DFT results

Q: What does HISS give for MgHfZrIn [Pmma] (1 + 1 superlattice)?
A: The V/N is 21.6 A^3/atom.

Task: estimate the DFT (PBEsol) result for La4GeSi3 [Pmm2].
Answer: V/N 25.1 A^3/atom

Q: What does r2SCAN meta-GGA give for O1-lithium titanium disulfide?
A: The V/N is 15.9 A^3/atom.
When it is measured, the volume is 16.03 Å³/atom (diffraction).

Task: estimate the DFT (PBEsol) result for KRbInCuCl6 [F-43m] (SL with (m, n) = (1, 1)).
Answer: V/N 24.8 A^3/atom